Simulation summary

Formula; Space group; Case; Method; Remark; Result; observed
Mg3Si2GeP6; P31m; -; LAK; doubtful: it includes the strain energy of another functional's geometry; enthalpy of formation -0.3 eV atom⁻¹; -
Ca2Hf2SiCl5; Immm; -; PET-OMAD-S (machine-learned potential); -; frequency of the lowest Γ-point optical mode (negative values denote imaginary frequencies) 52.31 cm⁻¹; -
TeO3 (tellurium trioxide); R-3c; sheared by +3.38% between the [0001] and [11-20] axes; MACE-MPA-0+D3(BJ) (machine-learned potential); -; "energy relative to the unstrained structure 6.128 meV atom⁻¹; τ 4.909 GPa"; -
Cd2ZnSe3; I-4m2; under biaxial strain of -1% in the (001) plane; PBE0@PBE; -; calculated E_gap 2.2 eV; unstrained Cd2ZnSe3 (alloy, P63mc): band gap = 1.99 eV (295 K, photoluminescence)
HfTa3Si4; Pm; -; DFT-PBEsol; -; average Ta-site bond length (7 nearest neighbors) 2.650 angstrom; -
rock salt zinc(II) oxide; Fm-3m; under biaxial strain of +1% in the (001) plane; PET-MAD-S 1.6+D3(BJ) (machine-learned potential); -; "energy relative to the unstrained structure 1.404 meV atom⁻¹; mean in-plane normal stress in the tension-positive convention 2.291 GPa"; -
Mo4S5Se3; P3m1; under biaxial strain of -1.2% in the (0001) plane; PBE+D3(BJ); -; conduction-band effective mass 0.69 mₑ; -
wurtzite zinc(II) selenide; P6_3mc; -; DFT-PBEsol; -; frequency of the lowest Γ-point optical mode (negative values denote imaginary frequencies) 51.01 cm⁻¹; -
CdHgSe2; P3m1; -; rSCAN; doubtful: the gap is so narrow that the bands may be crossed or inverted; calculated lowest direct bandgap 0.119 eV; -
α-platinum(IV) oxide; P-3m1; -; PBE+D3(BJ); -; "frequency of the lowest Γ-point optical mode (negative values denote imaginary frequencies) 499.5 cm⁻¹; direction-averaged optical dielectric constant 8.566"; -
Ge2ZrNbO6; Pmm2; -; DFT-PBEsol; -; "crystallographic density Dx 5.258 g/cm^3; mean distance to the closest neighbouring atom 1.987 angstrom; lattice constant a 3.966 angstrom; lattice parameter b 7.977 angstrom; unit-cell edge length c 4.246 angstrom; average Nb-site bond length (3 nearest neighbors) 1.948 angstrom"; -
NaAgO; I4/mmm; input structure in space group I4/mmm; LAK; -; calculated lowest direct bandgap 1.875 eV; -
YRuBi; F-43m; -; SCAN; without LO-TO splitting; maximum zone-center phonon frequency (no LO-TO splitting) 151 cm⁻¹; -
CaSe2; I4/mmm; -; MACE-MPA-0 (machine-learned potential); -; volume per atom 29 A^3/atom; -
Ga2AlInSb4; Pmm2; uniaxial strain ε = +4.5% along [010]; DFT-PBE; doubtful; energy relative to the unstrained structure 11.96 meV atom⁻¹; -
YSc4N5; C2/m; -1.5% biaxial strain in the (010) plane; PET-OMAD-S (machine-learned potential); -; volume per atom 12 A^3/atom; -
Sc2AlN3; P-3m1; -; SevenNet-l3i5 (machine-learned potential); -; "Hill-averaged shear modulus GH 104.3 GPa; VRH Young's modulus 267.4 GPa; C11 369.9 GPa; C12 144.2 GPa; C13 92.89 GPa; C33 436.8 GPa"; -
LiCa2LaTi4O12; I4/mmm; at 8 GPa; PET-OMat-S (machine-learned potential); -; volume per atom 11 A^3/atom; -
MnFeCo2Ni4; C2/m; -; DFT-PBE; -; magnetic moment 1.3 μB/atom; -
antiperovskite Lu3InN; -; -; DFT (r2SCAN); without LO-TO splitting; maximum zone-center phonon frequency (no LO-TO splitting) 441 cm⁻¹; -
Na2SrSnO4; P-6m2; uniaxial strain ε = +0.8% along [0001]; DFT-PBE; -; conduction-band effective mass 0.44 mₑ; -
ZrSe2 (zirconium diselenide); P2_1/c; -; r2SCAN+rVV10; doubtful: it includes the strain energy of another functional's geometry; enthalpy of formation -1.5 eV atom⁻¹; -
Ru5Rh; P-6m2; -; DFT (r2SCAN); -; D(E) averaged from about 0.2 eV below to about 0.2 eV above EF 0.842 states/eV per atom; -
SnCdTe2; P-6m2; using the SnZnTe2 cell parameters; PBE+D3(BJ); -; D(E) averaged from about 0.2 eV below to about 0.2 eV above EF 0.475 states/eV per atom; -